First-principles data

- In5N2As3 (Imm2): GGA-PBEsol (remark: without LO-TO splitting) highest-frequency Γ mode without LO–TO splitting 524 cm^-1
- In2Ga2BAs5 (I-4m2): GFN1-xTB (tight binding) (remark: without LO-TO splitting) highest-frequency Γ mode without LO–TO splitting 519 cm^-1
- C40 CrSi2, (0001) biaxial strain, ε = -1.5%: GGA-PBEsol (remark: without LO-TO splitting) highest-frequency Γ mode without LO–TO splitting 495 cm^-1; vs observed: CrSi2 (P6222): highest zone-centre phonon = 456 cm⁻¹ (the highest Raman-active mode, at 295 K, by Raman spectroscopy, on a single crystal)
- Na2HgSiSe4 (I-42m): HISS (remark: without LO-TO splitting) highest-frequency Γ mode without LO–TO splitting 454 cm^-1
- BeMg3TeS3 (R3m): GGA-PBEsol (remark: without LO-TO splitting) highest-frequency Γ mode without LO–TO splitting 477 cm^-1
- Mg2Mo3O8 (P6_3mc): GGA-PBEsol (remark: doubtful: the cells may differ in a second way, such as a distortion that only some of them made, so their differences needn't come from the stated change; without LO-TO splitting) highest-frequency Γ mode without LO–TO splitting 843 cm^-1
- Cu2Al3 (P-3m1), strained +1.2% in shear between [11-20] and [0001]: HSE (remark: without LO-TO splitting) highest-frequency Γ mode without LO–TO splitting 348 cm^-1
- RbNa2H3 (Immm): LDA (remark: without LO-TO splitting) highest-frequency Γ mode without LO–TO splitting 950 cm^-1
- In4GaAs4Sb (R3m): SevenNet-l3i5 (machine-learned potential) (remark: without LO-TO splitting) highest-frequency Γ mode without LO–TO splitting 220 cm^-1
- Y2CoRu3P4 (C222): PET-OMat-S (machine-learned potential) (remark: without LO-TO splitting) highest-frequency Γ mode without LO–TO splitting 406 cm^-1
- RbCeS2 (R-3m), +1.2% axial strain in the [1-100] direction: GGA-PBEsol (remark: without LO-TO splitting) highest-frequency Γ mode without LO–TO splitting 241 cm^-1
- SbBP2 (P3m1): PET-OMat-S (machine-learned potential) (remark: without LO-TO splitting) highest-frequency Γ mode without LO–TO splitting 638 cm^-1